Calculated properties

## α-Cr2O3
GGA-PBEsol results
orientation-averaged shear modulus G: 97.0 GPa
orientation-averaged Young's modulus: 254 GPa
isotropic Poisson's ratio: 0.308
C11: 306 GPa
C12: 139 GPa
C13: 192 GPa
expt.: shear modulus 129 GPa, Young's modulus 276 GPa (probably elevated), Poisson's ratio 0.266 (isotropic average of measured elastic constants), C11 374 GPa (single crystal), C12 148 GPa (eskolaite, 298 K), C13 175 GPa (single crystal)

## Ni3Sn-type Mg0.75Cd0.25
LAK results
mean atomic volume: 21.9 Å3/atom

## zincblende AlAs
vdW-DF-cx results
C33: 107 GPa
C44: 52.6 GPa
C66: 52.6 GPa
expt.: C44 59 GPa

## MnSn2 (I4/mcm, No. 140)
PBE+D3 results
mean atomic volume: 19.1 Å3/atom
expt.: volume 19.94 Å³/atom (157 K, diffraction)

## NaCl-type KBr
HSE results
theoretical minimum direct band gap: 5.52 eV
expt.: band gap 7.4 eV

## Cu3CdTi4O12 (Im-3, No. 204)
r²SCAN0 results
theoretical electronic band gap: 4.64 eV

## SbF3 (Ama2, No. 40)
RPBE results
a-axis lattice constant: 7.391 angstrom
unit cell dimension b: 8.726 angstrom
length of lattice vector c: 5.651 angstrom
expt.: a = 7.26, b = 7.46, c = 4.95 Å (diffraction, on the paper's own axes)

## zincblende GaSb (F-43m, No. 216)
PBEsol, at 300 K with vibrations, on the crystal relaxed again in that results
mean atomic volume: 28.7 Å3/atom